Computed values

Crystal & Symmetry & Case & Theory & Result & observed \\
\hline
MoGeSi & I4mm & - & LDA & incompressibility 205 GPa & - \\
CsRbF$_{2}$ & P4/mmm & - & PBEsol & average ε$_{∞}$ 2.290; n$_{∞}$ (orientational average) 1.513; birefringence (n$_{e}$ − n$_{o}$) -0.002 & - \\
Sb4S3Te3 & Cm & - & MACE-MPA-0+D3(BJ) (machine-learned potential) & ΔE$_{f}$ -0.2 eV/atom & - \\
(101)-oriented Th$_{2}$Al surface & I4/mcm & d$_{slab}$ = 11.2 Å & r2SCAN & density of states within about 0.2 eV of the Fermi energy 1.187 states/eV per atom & - \\
(001)-oriented rutile VO$_{2}$ surface & - & d$_{slab}$ = 4.1 Å & LDA & work function 4.9 eV & VO2 (P21/c): work function 4.81 eV \\
(100)-oriented Pb$_{3}$Si$_{2}$C surface & I-4m2 & d$_{slab}$ = 4.1 Å & LDA & E$_{surf}$ 0.7 J m⁻² & - \\
NaLiNb$_{2}$O$_{6}$ & R3 & - & r2SCAN & atomic volume 11 Å³/atom & - \\
Si6CGe5 & Pmm2 & neutral C-on-Si antisite (site 4 of 4), 48-atom cell & PBE & mean radial displacement of the defect's first coordination shell (positive outward) -0.303 angstrom; displacement d$_{max}$ of the most displaced host atom 0.311 angstrom & - \\
rhombohedral perovskite GaLaO$_{3}$ & - & - & MACE-MPA-0 (machine-learned potential) & atomic volume 12 Å³/atom & volume 11.91 Å³/atom (diffraction) \\
Pt$_{4}$GeSi$_{3}$ & Pmn2$_{1}$ & neutral V$_{Ge}$, 32-atom supercell, elemental reference states & PBEsol & E$_{f}$ 0.7 eV & - \\
MgY$_{2}$Ge$_{2}$ & P4/mbm & neutral V$_{Mg}$, periodic cell with 30 atoms & PBE & density of states within about 0.4 eV of the Fermi energy 0.394 states/eV per atom & - \\
rock salt CdO & - & - & PBE & atomic volume 14 Å³/atom & volume 12.94 Å³/atom (diffraction) \\